First-principles data

When K2HgO2 (I4/mmm) is calculated with r2SCAN+D4, the V/N is 21.0 Å³ per atom. Measurements on it find a volume of 21.42 Å³/atom (diffraction).